Calculated properties

formula; symmetry; case; method; remark; result; experiment
monoclinic Pt8YSr3; Cm; neutral platinum monovacancy (site 1 of 4), 36-atom cell; DFT-r2SCAN; -; density of states within about 0.4 eV of the Fermi level 0.555 states/eV per atom; -
cubic Cu4AuCa; F-43m; neutral gold monovacancy, 24-atom cell; DFT-PBEsol; -; density of states within about 0.4 eV of the Fermi level 0.377 states/eV per atom; -
HfTiBr6; P-31m; neutral H interstitial, 24-atom cell; vdW-DF2; -; "density of states within about 0.4 eV of the Fermi level 0.438 states/eV per atom; spin polarisation near the Fermi level 27.29 %; net spin moment of the cell 1.33 μB; largest spin moment on one atom 0.796 μB"; -
Y2Ni3TiGe4; P-4m2; -; DFT-HSE06; -; density of states within about 0.4 eV of the Fermi level 0.326 states/eV per atom; -
orthorhombic TiNi6Si3Ge; Amm2; -; r²SCAN-L; -; density of states within about 0.4 eV of the Fermi level 0.553 states/eV per atom; -
orthorhombic TlV2Nb3; Cmmm; -; DFT-PBEsol; -; "density of states within about 0.4 eV of the Fermi level 0.975 states/eV per atom; highest zone-centre vibration of the computed cell 263.3 cm⁻¹; energy of mixing from V5Tl and Nb5Tl in the Cmmm structure 80.67 meV/atom"; -
CsCl-type CoSi; Pm-3m; Au substituting for Co, 1 in 16; DFT-r2SCAN; -; "density of states within about 0.4 eV of the Fermi level 0.480 states/eV per atom; spin polarisation near the Fermi level -57.16 %; net spin moment of the cell 12.77 μB; largest spin moment on one atom 0.998 μB"; -
monoclinic Al3Ir2La2; C2/m; -; WC; -; density of states within about 0.4 eV of the Fermi level 0.628 states/eV per atom; -
trigonal ordered PtSe1.6Te0.4; P-3m1; bromine atom occupying a selenium lattice site (site 3 of 4), 1 in 24; r²SCAN+D3(BJ)-ATM; -; density of states within about 0.4 eV of the Fermi level 0.261 states/eV per atom; -
tetragonal NpS2; P4/nmm; antimony atom occupying a sulfur lattice site (5-fold site), 6.25% Sb; DFT-r2SCAN; -; "density of states within about 0.4 eV of the Fermi level 0.807 states/eV per atom; spin polarisation near the Fermi level 58.66 %; net spin moment of the cell 26.52 μB; largest spin moment on one atom 3.682 μB"; -
USb2; P4/nmm; -; BEEF-vdW; -; "density of states within about 0.4 eV of the Fermi level 1.949 states/eV per atom; largest spin moment on one atom 2.018 μB"; ordered moment = 1.88 μB (for U)
rhombohedral HfSrP2; R3m; germanium atom occupying a phosphorus lattice site (6-fold site), 1 in 14; r²SCAN+SOC; -; density of states within about 0.4 eV of the Fermi level 0.207 states/eV per atom; -
tetragonal Ga2Pt2Ca; P4/nmm; neutral platinum-on-calcium antisite defect, 30-atom cell; r²SCAN+SOC; -; density of states within about 0.4 eV of the Fermi level 0.377 states/eV per atom; -
tetragonal AlNiS2; I-42d; neutral interstitial lithium, 32-atom cell; DFT-PBEsol; -; "density of states within about 0.4 eV of the Fermi level 0.571 states/eV per atom; spin polarisation near the Fermi level -41.89 %; net spin moment of the cell 6.345 μB; largest spin moment on one atom 0.730 μB"; -
auricupride (Cu3Au); -; titanium atom occupying a gold lattice site, 1 in 8; optB88-vdW; -; density of states within about 0.4 eV of the Fermi level 0.369 states/eV per atom; -
Cu3Au-type Pt3Cr; -; tin atom occupying a platinum lattice site, 1 in 24; HSE03; -; "density of states within about 0.4 eV of the Fermi level 0.661 states/eV per atom; spin polarisation near the Fermi level 37.48 %; largest spin moment on one atom 3.432 μB"; -
β1-AlCu3; Fm-3m; lead atom occupying an aluminum lattice site, 1 in 8; DFT-HSE06; -; density of states within about 0.4 eV of the Fermi level 0.230 states/eV per atom; -
tetragonal Rh2NiS4; I41/amd; arsenic atom occupying a sulfur lattice site, 1 in 16; DFT-HSE06; -; density of states within about 0.4 eV of the Fermi level 0.412 states/eV per atom; -
Ca2PdAl3; R-3m; -; DFT-HSE06; -; density of states within about 0.4 eV of the Fermi level 0.392 states/eV per atom; -
orthorhombic Co3Fe2Mn6Ge; Amm2; -; DFT-PBEsol; -; "density of states within about 0.4 eV of the Fermi level 0.936 states/eV per atom; spin polarisation near the Fermi level 53.49 %; largest spin moment on one atom 2.578 μB; energy of mixing from Mn6Co5Ge and Mn6Fe5Ge in the Cmmm structure 14.47 meV/atom"; -
LaScNi10; Pmmm; neutral B interstitial, 24-atom cell; DFT-HSE06; -; "density of states within about 0.4 eV of the Fermi level 0.326 states/eV per atom; spin polarisation near the Fermi level -13.01 %; net spin moment of the cell 8.014 μB; largest spin moment on one atom 0.795 μB"; -
rhombohedral Al3FeZr2; R-3m; hafnium atom occupying a zirconium lattice site, 1 in 8; DFT-HSE06; doubtful: the run may have ended in a false, metastable or unconverged electronic or spin state; "density of states within about 0.4 eV of the Fermi level 0.530 states/eV per atom; spin polarisation near the Fermi level 7.95 %; net spin moment of the cell 10.39 μB; largest spin moment on one atom 3.133 μB"; -
orthorhombic In4PdSr; Cmcm; -; r²SCAN+SOC; -; density of states within about 0.4 eV of the Fermi level 0.366 states/eV per atom; -
monoclinic W3NbS7Se; Cm; neutral sulfur monovacancy (site 6 of 7), 24-atom cell; rVV10; -; density of states within about 0.4 eV of the Fermi level 0.206 states/eV per atom; -
monoclinic W3Si5C8; Pm; germanium atom occupying a carbon lattice site (site 7 of 8), 1 in 16; r²SCAN+SOC; -; density of states within about 0.4 eV of the Fermi level 0.298 states/eV per atom; -
rhombohedral GaAg2Ba4; R-3m; lead atom occupying a silver lattice site, 1 in 8; DFT-PBEsol; -; density of states within about 0.4 eV of the Fermi level 0.815 states/eV per atom; -
rhombohedral Zn2AgSc4Mg; R-3m; -; DFT-r2SCAN; -; density of states within about 0.4 eV of the Fermi level 0.776 states/eV per atom; -
orthorhombic Al4CuNiWRu; Fmm2; -; DFT-r2SCAN; -; density of states within about 0.4 eV of the Fermi level 0.329 states/eV per atom; -
tetragonal Al2ScSi; I-4m2; -; DFT-PBEsol; -; density of states within about 0.4 eV of the Fermi level 0.356 states/eV per atom; -
hexagonal Al5W; P6322; -; optB88-vdW; -; density of states within about 0.4 eV of the Fermi level 0.190 states/eV per atom; -
tetragonal W3Ta5; P4/mmm; -; r²SCAN+SOC; -; density of states within about 0.4 eV of the Fermi level 0.897 states/eV per atom; -
cubic AlAg7; Fm-3m; tin atom occupying an aluminum lattice site, 1 in 4; r²SCAN+SOC; -; density of states within about 0.4 eV of the Fermi level 0.233 states/eV per atom; -